Computed values

CsMg4N2As (P4/mmm) by PBEsol (remark: doubtful) → hole mass (harmonic mean over directions) 0.221 m_e
HfNbSe2Te2 (Cm) by rVV10 → bulk modulus 34 GPa
HfTiRh6 (P4/mmm), ε_biax = +2.4% in the (001) plane by HSE06 → density of states within about 0.2 eV of the Fermi level 0.664 states/eV per atom, energy relative to the unstrained cell 18.29 meV/atom, mean in-plane stress, positive in tension 8.015 GPa
TlGeTe3 (P21/m) by LDA (remark: doubtful: the cell's symmetry or starting geometry may have kept it from a lower structure) → density of states within about 0.2 eV of the Fermi level 0.424 states/eV per atom
Cs2GeClBr3 (Immm), ε_biax = -2% in the (001) plane by SCAN+rVV10 → hole mass (harmonic mean over directions) 0.136 m_e, energy relative to the unstrained cell 5.103 meV/atom, mean in-plane stress, positive in tension -1.153 GPa
Al3B5N5P3 (P3m1) by vdW-DF3-opt1 → density of states within about 0.4 eV of the Fermi level 0.291 states/eV per atom
Ge2SeTe, nanosheet by PET-OMAD-S (machine-learned potential) → lowest optical phonon at the zone centre (negative if imaginary) 63.80 cm⁻¹
CdPbO2 (Pmm2), at p = 8 GPa by r²SCAN+D3(BJ) → calculated smallest direct gap 1.673 eV
cinnabar (HgS) (P3221), at p = 1 GPa by rev-vdW-DF2 → volume 23.3 Å³ per atom; vs experimental value: HgS (P3221) at ambient pressure: volume = 23.55 Å³/atom (diffraction)
Co2Ni3Si10 (Immm), ε_biax = +1.2% in the (001) plane by r²SCAN → lattice constant a 3.820 Å, lattice constant b 5.396 Å, lattice constant c 18.73 Å, density 4.945 g/cm³, mean distance to the nearest neighbour 2.292 Å, shortest distance from Si to its first shell of neighbours 2.271 Å
RbBrI6 (C2/m), fixed CsBrI6 cell by LDA → calculated band gap 0.41 eV
NiPd4In (Cmmm), at p = 3 GPa by r²SCAN → volume 14.7 Å³ per atom
C30H20 (P-1), at 2 GPa by r²SCAN+D3(BJ) (remark: doubtful: the cell isn't fully relaxed) → hole mass (harmonic mean over directions) 5.419 m_e
CrTe2F (R-3m) by r²SCAN → formation energy -0.67 eV per atom
Zr2IrCo (R-3m) by r²SCAN → volume 17.3 Å³ per atom
CrMn2Ni (Fm-3m) by r²SCAN (remark: doubtful: the cell is unstable against strain in DFT) → bulk modulus 136 GPa